Relaxed structures from a DFT study of Ni on In's site in InSb (F-43m)

They can include metastable forms and reference structures, such as a clean host or a free molecule. Learned potentials proposed many of the starting structures, and made any amorphous part.

A periodic cell (In26NiSb27, net moment 1 μB), relaxed in HSE06:
54
Lattice="9.7811 0 -9.7811 0 9.7811 -9.7811 9.7811 9.7811 0" pbc="T T T"
In 13.013 13.004 -19.501
In 16.352 16.361 -19.526
Sb 18.084 18.062 -18.083
Sb 11.332 11.264 -18.006
Sb 14.68 14.683 -17.939
In 6.582 9.786 -16.352
In 13.039 9.826 -16.303
In 9.842 13.007 -16.326
In 16.302 13.064 -16.294
In 13.055 16.314 -16.289
In 19.532 16.364 -16.343
Sb 11.425 8.144 -14.677
Sb 8.166 11.409 -14.674
Sb 14.678 11.417 -14.664
Sb 11.407 14.683 -14.662
Sb 17.946 14.679 -14.668
Sb 14.675 17.959 -14.668
In 6.514 6.531 -13.044
In 13.034 6.519 -13.024
In 3.209 9.786 -12.981
In 9.793 9.779 -13.04
In 16.317 9.825 -13.026
In 6.529 13.049 -13.031
In 19.512 12.999 -12.997
In 13.051 13.064 -13.038
In 9.82 16.36 -12.995
Sb 11.412 4.845 -11.402
Sb 8.158 8.14 -11.404
Sb 14.684 8.145 -11.415
Sb 4.886 11.407 -11.396
Sb 11.417 11.414 -11.409
Sb 8.154 14.685 -11.41
Sb 14.675 14.678 -11.392
Sb 18.029 11.245 -11.317
Sb 11.26 18.06 -11.259
Ni 9.797 0.079 -9.767
In 9.785 6.499 -9.776
In 6.521 9.778 -9.769
In 13.047 9.778 -9.783
In 16.348 12.996 -9.827
In 9.785 13.058 -9.777
In 12.996 16.364 -9.806
Sb 14.681 11.406 -8.156
Sb 8.16 4.845 -8.148
Sb 4.884 8.145 -8.136
Sb 11.411 8.14 -8.15
Sb 8.151 11.414 -8.145
Sb 11.416 14.683 -8.143
In 3.263 3.269 -6.518
In 6.537 6.519 -6.527
In 9.777 9.778 -6.514
Sb 4.896 4.886 -4.885
Sb 8.147 8.144 -4.877
Sb 11.404 11.407 -4.881

A periodic cell (In26NiSb27, charge -1, net moment 2 μB), relaxed in HSE06:
54
Lattice="9.7811 0 -9.7811 0 9.7811 -9.7811 9.7811 9.7811 0" pbc="T T T"
In 13.008 12.991 -19.513
In 16.345 16.352 -19.521
Sb 18.067 18.067 -18.08
Sb 11.329 11.277 -18.011
Sb 14.671 14.678 -17.948
In 16.354 19.54 -16.354
In 13.031 9.817 -16.312
In 9.831 12.993 -16.332
In 16.298 13.058 -16.297
In 13.052 16.297 -16.292
In 19.516 16.357 -16.349
Sb 11.413 8.147 -14.684
Sb 8.15 11.411 -14.681
Sb 14.673 11.416 -14.67
Sb 11.398 14.678 -14.671
Sb 17.948 14.674 -14.669
Sb 14.671 17.953 -14.672
In 13.028 6.518 -13.03
In 9.783 9.778 -13.047
In 16.315 9.816 -13.027
In 6.527 13.045 -13.034
In 19.515 12.983 -13
In 13.047 13.057 -13.043
In 16.292 16.295 -13.049
In 9.826 16.351 -12.999
In 12.99 19.54 -12.989
Sb 11.408 4.852 -11.408
Sb 8.151 8.142 -11.411
Sb 14.68 8.146 -11.415
Sb 4.881 11.41 -11.41
Sb 11.411 11.416 -11.412
Sb 8.15 14.695 -11.413
Sb 14.674 14.673 -11.392
Sb 18.024 11.254 -11.32
Sb 11.266 18.065 -11.274
Ni 9.795 0.065 -9.77
In 9.782 6.496 -9.78
In 6.516 9.777 -9.779
In 13.046 9.776 -9.782
In 16.345 12.98 -9.825
In 9.78 13.058 -9.781
In 12.994 16.356 -9.821
Sb 8.154 4.853 -8.153
Sb 11.41 8.141 -8.151
Sb 14.677 11.41 -8.15
Sb 4.88 8.148 -8.148
Sb 8.15 11.415 -8.15
Sb 11.41 14.694 -8.149
In 3.256 3.267 -6.523
In 6.533 6.518 -6.532
In 9.779 9.776 -6.514
Sb 4.891 4.894 -4.889
Sb 8.147 8.146 -4.879
Sb 11.411 11.41 -4.883

A periodic cell (In26NiSb27, charge -2, net moment 1 μB), relaxed in HSE06:
54
Lattice="9.7811 0 -9.7811 0 9.7811 -9.7811 9.7811 9.7811 0" pbc="T T T"
In 12.982 12.986 -19.491
In 16.36 16.352 -19.478
Sb 11.255 11.259 -18.09
Sb 18.09 18.069 -18.074
Sb 14.668 14.665 -17.945
In 12.981 9.859 -16.361
In 9.854 12.988 -16.36
In 16.372 19.506 -16.36
In 16.284 13.048 -16.279
In 13.059 16.29 -16.284
In 19.493 16.349 -16.346
Sb 11.414 8.152 -14.702
Sb 8.155 11.423 -14.693
Sb 14.672 11.375 -14.671
Sb 11.4 14.666 -14.674
Sb 17.946 14.668 -14.664
Sb 14.674 17.958 -14.667
In 9.788 9.783 -13.059
In 13.065 13.048 -13.057
In 13.042 6.551 -13.025
In 16.369 9.865 -12.974
In 6.536 13.048 -13.026
In 19.502 12.998 -12.978
In 16.292 16.293 -13.049
In 9.868 16.353 -12.98
In 12.983 19.507 -12.969
Sb 11.422 4.874 -11.412
Sb 8.152 8.151 -11.41
Sb 14.715 8.156 -11.403
Sb 4.871 11.422 -11.407
Sb 11.42 11.415 -11.413
Sb 8.158 14.705 -11.405
Sb 14.678 14.668 -11.392
Sb 18.09 11.276 -11.256
Sb 11.268 18.075 -11.249
Ni 9.774 0.014 -9.781
In 9.786 6.503 -9.775
In 6.504 9.782 -9.773
In 13.067 9.784 -9.778
In 16.367 12.994 -9.839
In 9.786 13.059 -9.775
In 12.995 16.352 -9.846
Sb 8.151 4.874 -8.138
Sb 4.862 8.152 -8.145
Sb 11.418 8.152 -8.143
Sb 8.149 11.415 -8.14
Sb 14.702 11.422 -8.145
Sb 11.416 14.7 -8.144
In 3.261 3.265 -6.519
In 6.538 6.551 -6.518
In 9.784 9.784 -6.492
Sb 4.897 4.907 -4.883
Sb 11.416 11.423 -4.858
Sb 8.161 8.155 -4.845

A periodic cell (In26NiSb27, charge -3), relaxed in HSE06:
54
Lattice="9.7811 0 -9.7811 0 9.7811 -9.7811 9.7811 9.7811 0" pbc="T T T"
In 12.949 12.947 -19.491
In 16.375 16.389 -19.43
Sb 11.158 11.178 -18.192
Sb 18.115 18.167 -18.091
Sb 14.652 14.647 -17.961
In 12.944 9.889 -16.402
In 9.863 12.947 -16.396
In 19.452 16.376 -16.36
In 16.271 13.053 -16.267
In 13.046 16.265 -16.295
In 16.356 19.496 -16.338
Sb 11.404 8.163 -14.711
Sb 8.139 11.44 -14.685
Sb 14.671 11.356 -14.67
Sb 11.381 14.651 -14.686
Sb 14.678 17.913 -14.667
Sb 17.966 14.642 -14.645
In 9.781 9.793 -13.065
In 13.073 13.053 -13.07
In 13.043 6.587 -13.019
In 6.558 13.095 -13.01
In 16.306 16.263 -13.038
In 9.914 16.393 -12.958
In 13.013 19.495 -12.984
In 16.411 9.908 -12.928
In 19.503 12.95 -12.934
Sb 11.43 4.884 -11.417
Sb 8.151 8.153 -11.41
Sb 14.727 8.174 -11.389
Sb 4.885 11.441 -11.426
Sb 11.417 11.425 -11.412
Sb 14.7 14.64 -11.377
Sb 8.173 14.755 -11.387
Sb 11.263 18.167 -11.221
Sb 18.198 11.19 -11.139
In 12.991 16.372 -9.886
In 9.784 6.498 -9.774
In 6.5 9.795 -9.778
In 13.073 9.799 -9.77
In 16.408 12.951 -9.833
In 9.787 13.079 -9.773
Ni 9.787 19.474 -9.777
Sb 4.858 8.162 -8.155
Sb 11.41 14.74 -8.15
Sb 8.146 4.884 -8.126
Sb 11.417 8.157 -8.144
Sb 8.151 11.426 -8.14
Sb 14.695 11.435 -8.12
In 3.254 3.306 -6.521
In 6.545 6.585 -6.511
In 9.793 9.798 -6.485
Sb 4.902 4.938 -4.877
Sb 11.441 11.433 -4.859
Sb 8.174 8.174 -4.828

A periodic cell (In26NiSb27, charge +1), relaxed in DD-RSH-CAM:
54
Lattice="9.7811 0 -9.7811 0 9.7811 -9.7811 9.7811 9.7811 0" pbc="T T T"
In 13.008 12.983 -19.487
In 16.349 16.39 -19.501
Sb 11.356 11.245 -17.985
Sb 18.042 18.077 -18.027
Sb 14.681 14.669 -17.948
In 9.739 6.598 -16.333
In 6.543 9.779 -16.321
In 13.053 9.809 -16.28
In 9.824 12.985 -16.329
In 16.312 13.075 -16.303
In 13.044 16.303 -16.3
Sb 11.425 8.128 -14.656
Sb 8.143 11.403 -14.658
Sb 14.672 11.427 -14.671
Sb 11.388 14.658 -14.677
Sb 17.96 14.655 -14.663
Sb 14.673 17.922 -14.671
In 16.286 9.804 -13.063
In 6.523 6.519 -13.043
In 13.028 6.503 -13.008
In 9.785 9.788 -13.035
In 19.523 12.975 -13.005
In 13.037 13.075 -13.036
In 13.022 19.556 -13.02
Sb 11.407 4.814 -11.393
Sb 8.155 8.128 -11.402
Sb 14.673 8.135 -11.413
Sb 17.979 11.238 -11.355
Sb 4.89 11.408 -11.413
Sb 11.408 11.409 -11.407
Sb 8.16 14.716 -11.4
Sb 14.667 14.668 -11.391
Sb 11.301 18.07 -11.318
Ni 9.784 0.082 -9.784
In 9.781 6.493 -9.78
In 6.519 9.796 -9.78
In 13.043 9.792 -9.782
In 16.338 12.979 -9.847
In 9.781 13.08 -9.781
In 12.995 16.39 -9.836
Sb 8.154 4.816 -8.165
Sb 11.408 8.125 -8.159
Sb 8.155 11.409 -8.155
Sb 11.4 14.714 -8.161
Sb 4.888 8.14 -8.149
Sb 14.667 11.405 -8.147
In 6.532 6.506 -6.551
In 3.245 3.299 -6.541
In 9.778 9.786 -6.527
Sb 4.891 4.881 -4.89
Sb 8.139 8.127 -4.905
Sb 11.418 11.398 -4.903
In 6.536 3.3 -3.235
In 9.825 6.594 -3.232

A periodic cell (In26NiSb27, net moment 1 μB), relaxed in DD-RSH-CAM:
54
Lattice="9.7811 0 -9.7811 0 9.7811 -9.7811 9.7811 9.7811 0" pbc="T T T"
In 13.023 13.015 -19.508
In 16.34 16.353 -19.517
Sb 11.365 11.318 -17.977
Sb 18.029 18.03 -18.026
Sb 14.681 14.677 -17.939
In 13.042 9.817 -16.301
In 9.837 13.016 -16.319
In 16.303 13.06 -16.293
In 13.052 16.308 -16.291
In 19.523 16.355 -16.333
In 16.344 19.548 -16.335
Sb 11.422 8.144 -14.681
Sb 8.161 11.412 -14.678
Sb 14.677 11.408 -14.665
Sb 11.406 14.676 -14.661
Sb 17.947 14.674 -14.67
Sb 14.676 17.944 -14.667
In 13.035 6.524 -13.024
In 9.791 9.783 -13.045
In 16.316 9.82 -13.026
In 19.515 13.008 -13.005
In 6.534 13.053 -13.029
In 13.05 13.059 -13.038
In 16.298 16.304 -13.042
In 9.829 16.353 -13.004
In 13.008 19.547 -12.999
Sb 11.414 4.848 -11.406
Sb 8.158 8.142 -11.404
Sb 14.687 8.145 -11.413
Sb 4.884 11.411 -11.402
Sb 11.415 11.413 -11.409
Sb 8.156 14.695 -11.407
Sb 14.672 14.673 -11.392
Sb 17.999 11.301 -11.342
Sb 11.319 18.029 -11.312
Ni 9.797 0.065 -9.766
In 9.785 6.497 -9.776
In 6.518 9.783 -9.771
In 13.05 9.783 -9.782
In 16.337 13.007 -9.824
In 9.784 13.062 -9.777
In 13.009 16.354 -9.815
Sb 11.409 8.141 -8.151
Sb 14.683 11.41 -8.151
Sb 8.156 4.848 -8.146
Sb 4.883 8.143 -8.139
Sb 8.152 11.413 -8.146
Sb 11.413 14.692 -8.146
In 3.257 3.272 -6.521
In 6.538 6.524 -6.526
In 9.778 9.784 -6.51
Sb 4.895 4.89 -4.885
Sb 8.149 8.145 -4.872
Sb 11.408 11.41 -4.876

A periodic cell (In26NiSb27, charge -1, net moment 2 μB), relaxed in DD-RSH-CAM:
54
Lattice="9.7811 0 -9.7811 0 9.7811 -9.7811 9.7811 9.7811 0" pbc="T T T"
In 13.017 13.004 -19.521
In 16.332 16.341 -19.516
Sb 11.358 11.33 -17.985
Sb 18.016 18.032 -18.029
Sb 14.672 14.672 -17.947
In 13.032 9.811 -16.312
In 9.824 13.005 -16.325
In 16.297 13.053 -16.296
In 13.049 16.292 -16.295
In 19.51 16.347 -16.338
In 16.336 19.524 -16.337
Sb 11.411 8.148 -14.689
Sb 8.147 11.414 -14.686
Sb 14.672 11.407 -14.671
Sb 11.398 14.672 -14.67
Sb 17.948 14.669 -14.671
Sb 14.672 17.94 -14.671
In 9.783 9.781 -13.051
In 13.029 6.523 -13.03
In 16.315 9.813 -13.027
In 6.531 13.048 -13.032
In 19.517 12.994 -13.007
In 13.047 13.052 -13.044
In 9.831 16.341 -13.009
In 16.295 16.289 -13.047
In 13.008 19.524 -13.005
Sb 11.41 4.857 -11.413
Sb 8.152 8.145 -11.411
Sb 14.683 8.148 -11.414
Sb 4.878 11.414 -11.415
Sb 11.411 11.416 -11.412
Sb 8.152 14.701 -11.411
Sb 14.672 14.668 -11.393
Sb 17.998 11.306 -11.343
Sb 11.318 18.03 -11.324
Ni 9.796 0.047 -9.768
In 9.782 6.496 -9.78
In 6.513 9.781 -9.778
In 13.049 9.78 -9.781
In 16.335 12.993 -9.822
In 9.781 13.059 -9.78
In 13.007 16.345 -9.828
Sb 8.15 4.858 -8.15
Sb 11.409 8.144 -8.151
Sb 11.409 14.702 -8.151
Sb 4.877 8.148 -8.149
Sb 8.15 11.416 -8.15
Sb 14.681 11.413 -8.146
In 6.534 6.523 -6.53
In 9.78 9.78 -6.51
In 13.033 13.05 -6.525
Sb 4.891 4.898 -4.889
Sb 8.149 8.148 -4.874
Sb 11.414 11.413 -4.877

A periodic cell (In26NiSb27, charge -2, net moment 1 μB), relaxed in DD-RSH-CAM:
54
Lattice="9.7811 0 -9.7811 0 9.7811 -9.7811 9.7811 9.7811 0" pbc="T T T"
In 12.983 12.985 -19.492
In 16.353 16.35 -19.473
Sb 11.262 11.266 -18.083
Sb 18.061 18.06 -18.045
Sb 14.665 14.66 -17.946
In 12.982 9.858 -16.361
In 9.855 12.986 -16.36
In 16.284 13.046 -16.279
In 13.055 16.288 -16.288
In 19.488 16.347 -16.34
In 16.357 19.508 -16.346
Sb 11.413 8.152 -14.702
Sb 8.152 11.426 -14.691
Sb 14.672 11.372 -14.671
Sb 11.398 14.661 -14.677
Sb 17.947 14.663 -14.661
Sb 14.674 17.949 -14.668
In 9.787 9.784 -13.059
In 13.064 13.046 -13.058
In 13.042 6.553 -13.026
In 16.367 9.865 -12.976
In 19.503 12.997 -12.978
In 6.541 13.056 -13.023
In 16.296 16.291 -13.045
In 9.874 16.352 -12.986
In 12.998 19.508 -12.984
Sb 11.424 4.874 -11.413
Sb 8.154 8.152 -11.408
Sb 14.714 8.156 -11.402
Sb 4.875 11.426 -11.41
Sb 11.419 11.416 -11.412
Sb 8.163 14.715 -11.4
Sb 14.681 14.662 -11.392
Sb 18.08 11.287 -11.263
Sb 11.3 18.063 -11.277
In 13.004 16.348 -9.851
Ni 9.774 0.008 -9.783
In 9.786 6.499 -9.775
In 6.504 9.783 -9.773
In 13.067 9.785 -9.777
In 16.365 12.995 -9.837
In 9.786 13.06 -9.775
Sb 8.15 4.873 -8.136
Sb 4.863 8.152 -8.146
Sb 11.415 8.153 -8.145
Sb 8.15 11.415 -8.141
Sb 14.698 11.426 -8.142
Sb 11.411 14.709 -8.149
In 3.256 3.273 -6.522
In 6.538 6.552 -6.517
In 9.785 9.785 -6.492
Sb 4.897 4.908 -4.883
Sb 11.419 11.425 -4.86
Sb 8.162 8.156 -4.844

A periodic cell (In26NiSb27, charge -3), relaxed in DD-RSH-CAM:
54
Lattice="9.7811 0 -9.7811 0 9.7811 -9.7811 9.7811 9.7811 0" pbc="T T T"
In 12.945 12.943 -19.486
In 16.377 16.391 -19.422
Sb 11.151 11.17 -18.2
Sb 18.113 18.174 -18.089
Sb 14.651 14.644 -17.966
In 12.94 9.895 -16.406
In 9.869 12.943 -16.4
In 19.444 16.378 -16.361
In 16.269 13.053 -16.266
In 13.044 16.262 -16.297
In 16.354 19.495 -16.336
Sb 11.405 8.163 -14.717
Sb 14.67 11.349 -14.67
Sb 8.139 11.443 -14.688
Sb 11.376 14.649 -14.687
Sb 14.678 17.91 -14.668
Sb 17.969 14.639 -14.643
In 9.781 9.793 -13.068
In 13.074 13.054 -13.073
In 13.043 6.589 -13.019
In 6.56 13.097 -13.009
In 16.307 16.26 -13.037
In 9.922 16.397 -12.955
In 13.015 19.493 -12.987
In 16.415 9.915 -12.925
In 19.499 12.946 -12.93
Sb 11.432 4.881 -11.419
Sb 8.152 8.154 -11.409
Sb 14.733 8.173 -11.389
Sb 4.883 11.443 -11.427
Sb 11.417 11.426 -11.413
Sb 14.701 14.637 -11.374
Sb 8.174 14.763 -11.387
Sb 11.267 18.174 -11.222
Sb 18.204 11.185 -11.132
In 12.99 16.374 -9.893
In 9.784 6.494 -9.774
In 6.498 9.795 -9.778
In 13.075 9.799 -9.771
In 16.412 12.948 -9.837
In 9.787 13.081 -9.773
Ni 9.786 19.467 -9.778
Sb 4.852 8.161 -8.154
Sb 11.41 14.746 -8.15
Sb 8.145 4.88 -8.124
Sb 11.416 8.157 -8.144
Sb 8.151 11.426 -8.139
Sb 14.697 11.438 -8.12
In 3.252 3.308 -6.522
In 6.545 6.588 -6.511
In 9.792 9.798 -6.482
Sb 4.902 4.939 -4.876
Sb 11.441 11.435 -4.856
Sb 8.174 8.174 -4.822

A periodic cell (In26NiSb27, charge -3), relaxed in DD-RSH-CAM with forces of up to 0.16 eV/Å left:
54
Lattice="9.7811 0 -9.7811 0 9.7811 -9.7811 9.7811 9.7811 0" pbc="T T T"
In 12.976 12.983 -19.509
In 16.339 16.36 -19.471
Sb 11.256 11.275 -18.066
Sb 18.049 18.075 -18.031
Sb 14.666 14.653 -17.948
In 12.987 9.866 -16.357
In 9.833 12.995 -16.354
In 16.279 13.039 -16.285
In 13.036 16.271 -16.307
In 19.479 16.355 -16.333
In 16.342 19.52 -16.327
Sb 11.417 8.169 -14.7
Sb 8.149 11.441 -14.675
Sb 14.681 11.378 -14.66
Sb 17.96 14.646 -14.656
Sb 11.401 14.657 -14.673
Sb 14.676 17.924 -14.671
In 9.783 9.789 -13.057
In 13.056 13.038 -13.063
In 13.04 6.57 -13.026
In 16.367 9.866 -12.972
In 19.518 12.98 -12.966
In 9.864 16.349 -13.01
In 16.306 16.269 -13.041
In 13.022 19.517 -12.999
Sb 11.435 4.886 -11.412
Sb 8.16 8.156 -11.403
Sb 14.716 8.17 -11.394
Sb 4.889 11.441 -11.408
Sb 11.42 11.424 -11.403
Sb 14.691 14.644 -11.392
Sb 8.173 14.747 -11.384
Sb 11.338 18.023 -11.302
Sb 18.076 11.286 -11.236
In 9.786 6.498 -9.776
In 6.51 9.789 -9.777
In 13.061 9.789 -9.776
In 16.366 12.995 -9.81
In 9.783 13.069 -9.778
In 13.036 16.337 -9.845
Ni 9.815 19.526 -9.803
Sb 8.151 4.892 -8.121
Sb 4.872 8.174 -8.137
Sb 11.419 8.16 -8.142
Sb 8.161 11.426 -8.138
Sb 14.693 11.433 -8.124
Sb 11.411 14.738 -8.148
In 3.255 3.303 -6.521
In 6.54 6.572 -6.513
In 9.787 9.79 -6.496
Sb 4.907 4.939 -4.872
Sb 11.437 11.433 -4.86
Sb 8.168 8.176 -4.84
In 6.546 3.309 -3.235
